Calculated properties

* NbMo2ReS8 (P-6m2): PBEsol density of states within about 0.4 eV of the Fermi level 0.399 states/eV per atom, spin polarisation near the Fermi level 7.39 %
* Ga2InP3 (P3m1): PET-OMAD-S+D3(BJ) (machine-learned potential) (remark: without LO-TO splitting) top optical phonon 376 cm-1
* cubic SrSnO3 (Pm-3m): PBE volume 14 Å³/atom; vs lab value: SrSnO3 (Pnma): volume = 13.13 Å³/atom (diffraction)
* theta-aluminium oxide, (001) plane strained biaxially by +1%: PBE calculated band gap 4.3 eV; vs lab value: unstrained Al2O3 (θ, C2/m): band gap = 7.4 eV